DFT-PBE run on InGaAs2 (P3m1), on the lattice of InGaP2 (remark: without LO-TO splitting) finished: highest optical phonon frequency at Γ = 277 cm-1
DFT-PBE run on hexagonal VB2 finished: minimum optical phonon frequency ω_min at the Γ point (imaginary modes negative) = 471.1 cm-1
r²SCAN+rVV10 run on GeSi3C3Sn (P3m1) finished: electronic density of states near the Fermi level (within about 0.2 eV) = 0.132 states/eV per atom
r²SCAN+D4 run on fcc Er finished: electronic density of states near the Fermi level (within about 0.2 eV) = 7.593 states/eV per atom, spin polarisation of the electronic states near the Fermi level = -81.29 %, maximum spin magnetic moment on a single atom = 2.681 μ_B; vs experiment: Er (phase not stated): ordered moment = 9 μB (for Er, 4.2 K, neutron diffraction)
DFT-r2SCAN run on In4Se3S, freestanding sheet finished: formation energy per atom = -0.67 eV atom⁻¹
RPBE run on CaLa3As3S (P-6m2, #187) finished: conduction-band effective mass = 0.61 m_0
DFT-r2SCAN run on Ba2LuMn3O7 (Pmmm) finished: maximum spin magnetic moment on a single atom = 4.160 μ_B
DFT-PBE run on YScInN3 (P3m1, #156) finished: C33 = 325.9 GPa, C44 = 79.12 GPa, Hill-averaged Poisson ratio = 0.262, longitudinal sound speed in the polycrystalline material = 6.957 km s⁻¹, polycrystalline shear wave velocity = 3.950 km s⁻¹, Debye temperature from elastic constants = 554.8 K
r²SCAN+D3(BJ) run on MgCd2SnO4 (Amm2, #38), +2% uniaxial strain along [010], other dimensions held finished: theoretical minimum vertical band gap = 0.976 eV
r²SCAN+D3(BJ) run on moschelite (HgI) (I4/mmm, #139), +0.75% uniaxial strain along [100] finished: conduction-band effective mass = 0.21 m_0
DFT-PBEsol run on TlCu2TaS4 (Ama2, #40), +2.4% biaxial strain in the (001) plane finished: length of lattice vector a = 7.463 angstrom, cell parameter along the b axis = 18.40 angstrom, cell parameter along the c axis = 5.471 angstrom, crystallographic density D_x = 5.665 g cm⁻³, mean NN distance = 2.395 angstrom, shortest center-to-vertex distance in the Tl coordination polyhedron = 3.061 angstrom; vs experiment: TlCu2TaS4 (Ama2): a = 7.387, b = 18.092, c = 5.523 Å (diffraction, on the paper's own axes)
PET-OMat-S (machine-learned potential) run on Al4TiC4 (P-3m1, #164), +1% uniaxial strain along [1-100] finished: atomic volume = 11.3 Å³/atom
DFT-r2SCAN run on Hf3Nb3SnSb (R3, #146) (remark: doubtful: it includes the strain energy of another functional's geometry) finished: formation energy per atom = -0.25 eV atom⁻¹
PBE+U run on Gd6Cd22Al (Fm-3m, #225) finished: formation energy per atom = -0.20 eV atom⁻¹
MACE-MPA-0 (machine-learned potential) run on YInAl2O6 (P-3m1) finished: C44 = 123.4 GPa, Hill-averaged Poisson ratio = 0.294, longitudinal sound speed in the polycrystalline material = 7.535 km s⁻¹, polycrystalline shear wave velocity = 4.073 km s⁻¹, Debye temperature from elastic constants = 596.5 K
PBE+D3(BJ) run on Sn2CO2 (I-4m2, #119) (remark: doubtful: the gap is so narrow that the bands may be crossed or inverted) finished: theoretical electronic band gap = 0.10 eV
CHGNet 0.3.0 (machine-learned potential) run on FeSi-type RuSi (P213), +1.5% biaxial strain in the (001) plane finished: energy difference ΔE with respect to the unstrained lattice = -8.130 meV atom⁻¹, average in-plane normal stress (+ tensile, − compressive) = 0.390 GPa
WC run on Hf5As5O2 (C2/m, #12) finished: electronic density of states near the Fermi level (within about 0.4 eV) = 0.387 states/eV per atom
DFT-PBE run on CaC2-type BaO2 finished: minimum optical phonon frequency ω_min at the Γ point (imaginary modes negative) = 131.7 cm-1, average high-frequency dielectric constant = 3.526, directionally averaged long-wavelength refractive index = 1.878, optical birefringence (extraordinary minus ordinary) = 0.059; vs experiment: refractive index = 1.775 (at 589 nm, middle principal value)
DFT-PBEsol run on CrTi4NbN6 (P-3m1, #164) finished: length of lattice vector a = 2.987 angstrom, cell parameter along the c axis = 14.52 angstrom, crystallographic density D_x = 6.222 g cm⁻³, mean NN distance = 2.093 angstrom, shortest center-to-vertex distance in the Cr coordination polyhedron = 2.049 angstrom, longest Cr bond length in the first coordination shell = 2.049 angstrom
DFT (LDA) run on VGe2Sb (R3m, #160), +1.2% biaxial strain in the (0001) plane finished: electronic density of states near the Fermi level (within about 0.2 eV) = 0.742 states/eV per atom, mean carrier speed at the Fermi energy = 2.460 10⁵ m/s, energy difference ΔE with respect to the unstrained lattice = 2.310 meV atom⁻¹, average in-plane normal stress (+ tensile, − compressive) = 1.552 GPa
r²SCAN+rVV10 run on Ga2B2N3As (Pmm2, #25), at 1 GPa finished: atomic volume = 13.7 Å³/atom
DFT-PBEsol run on MoCrO6 (Amm2, #38) finished: longest Cr bond length in the first coordination shell = 1.767 angstrom
DFT-r2SCAN run on ZrO2 (Fm-3m, #225), on the lattice of CeO2 finished: minimum optical phonon frequency ω_min at the Γ point (imaginary modes negative) = -147.8 cm-1